Simulation summary

DD-r²SCANH predicts that tetragonal ordered Ba<sub>0.25</sub>Sr<sub>0.75</sub>ClI (#107) (in the unit cell of BaSr<sub>3</sub>Cl<sub>4</sub>Br<sub>4</sub>) has a calculated band gap of 4.6 eV.
r²SCAN+D3(BJ) gives monoclinic Pt2 S2 Se4 Ti1 (#8) a volume of 21 Å³ per atom.
GGA-PBEsol predicts that LiBeSb (P4/nmm) has a volume of 16 Å³ per atom. Experiment gives LiBeSb (P63mc) a volume of 16.78 Å³/atom (diffraction).
r²SCAN+SOC predicts that tetragonal Nb3 Pt1 Rh2 (#123) has a volume of 16 Å³ per atom.
HSE gives orthorhombic ordered In<sub>0.25</sub>Ga<sub>0.25</sub>Al<sub>0.5</sub>N (#38) a calculated smallest direct gap of 2.890 eV.
AM05 predicts that Hf2AuAg3 (P4mm) (remark: doubtful: it includes the strain energy of another functional's geometry) has an energy of formation of -0.2 eV per atom.
HSE predicts that tetragonal Ta4 Ti1 W1 (#123) has a density of states within about 0.2 eV of the Fermi level of 1.126 states/eV per atom.
HSE gives orthorhombic ordered Rb<sub>0.5</sub>K<sub>0.5</sub>BrF (#63) (biaxially strained by +3% in the (100) plane, cell otherwise fixed) a calculated smallest direct gap of 3.339 eV.
PBEsol+DMFT predicts that Mn2CoSn (F-43m) (-2.4% uniaxial strain along [111]) has a calculated band gap of 0.0 eV.
SevenNet-0 (machine-learned potential) predicts that tetragonal B2 Ta1 W2 (#127) has a lowest optical phonon at the zone centre (negative if imaginary) of 70.42 cm⁻¹.
DFT-LDA gives tetragonal S2 Te1 Zn3 (#119) (biaxially strained by +2.4% in the (001) plane) an energy relative to the unstrained cell of 6.403 meV/atom and a mean in-plane stress, positive in tension of 2.036 GPa.
HSE predicts that cubic Na2 Rh1 (#225) has a volume of 29 Å³ per atom.
MACE-MPA-0 (machine-learned potential) predicts that Pb4CdS3Se2 (I4mm) has a volume of 27 Å³ per atom.
HSE predicts that tetragonal Pd1 Pt7 Si4 (#121) (remark: without LO-TO splitting) has a top optical phonon of 435 cm⁻¹.
r²SCAN predicts that monoclinic Br4 Hf1 I2 Rb2 (#12) (ε_[010] = -1.2%, uniaxial) has a calculated band gap of 3.2 eV.
DFT-LDA predicts that tetragonal ordered Rb<sub>0.5</sub>Na<sub>0.5</sub>LiTe (#99) (remark: doubtful) has a hole mass (harmonic mean over directions) of 0.717 m_e.
HSE predicts that orthorhombic As2 Be3 P1 Rb1 Zn1 (#25) has a volume of 19 Å³ per atom.
GGA-PBEsol predicts that trigonal Ag1 S1 Se1 Y1 (#156) has an energy of formation of -1.3 eV per atom.
HSE predicts that trigonal K2 S1 Sn1 Te2 (#156) has an energy of formation of -0.6 eV per atom.
r²SCAN predicts that Ru5Cu (P-62m) (on the lattice of Ru5Pt) has a resistivity times mean free path, ρλ (along c) of 9.298 10⁻¹⁶ Ω m².
PET-OMat-S (machine-learned potential) predicts that FeTe (Fm-3m) (remark: not the ground state) has a volume of 20 Å³ per atom. In experiments on FeTe (P63/mmc), the volume is 17.67 Å³/atom (diffraction).
DFT-LDA predicts that monoclinic Ga2 N3 Sc1 Zr6 (#12) has a density of states within about 0.4 eV of the Fermi level of 0.771 states/eV per atom.
N12 predicts that rhombohedral Al3 Ga4 P3 Sb4 (#160) (remark: doubtful: it includes the strain energy of another functional's geometry) has an energy of formation of -0.2 eV per atom.
optB88-vdW predicts that monoclinic Cu1 In1 S1 Te1 (#9) has a calculated band gap of 0.2 eV.
vdW-DF-cx predicts that Zr2Ru (I4/mmm) has a density of states within about 0.2 eV of the Fermi level of 0.933 states/eV per atom, a mean Fermi velocity of 3.463 10⁵ m/s, a Drude plasma energy (mean over directions) of 4.658 eV, a Drude plasma energy (in the basal plane) of 5.233 eV, a Drude plasma energy (along c) of 3.213 eV and a resistivity times mean free path, ρλ (mean over directions) of 9.636 10⁻¹⁶ Ω m².
r²SCAN gives Rb2Na2MgZn3As4 (Fmm2) a volume of 25 Å³ per atom.
vdW-DF3-opt1 gives Cd4Hg2S3Te3 (Cm) an energy of formation of -0.3 eV per atom.
SevenNet-l3i5 (machine-learned potential) predicts that tetragonal Br1 Cs2 F4 O1 Ta1 (#107) has a volume of 29 Å³ per atom.
SCAN+rVV10 predicts that trigonal Na6 O1 Se2 (#164) (remark: doubtful: the cell isn't fully relaxed) has a mean electron mass of 0.25 electron masses.
r²SCAN predicts that orthorhombic Ba1 Lu4 O8 Pb1 (#38) (biaxially strained by -3% in the (001) plane) (remark: without LO-TO splitting) has a top optical phonon of 619 cm⁻¹.
GGA-PBEsol predicts that YPb2 (Cmcm) (+1.5% biaxial strain in the (100) plane, other dimensions held) has a density of states within about 0.2 eV of the Fermi level of 0.499 states/eV per atom, an energy relative to the unstrained cell of 4.880 meV/atom and a mean in-plane stress, positive in tension of 1.824 GPa.
HSE gives Al5P3Sb2 (R3m) an energy of formation of -0.5 eV per atom.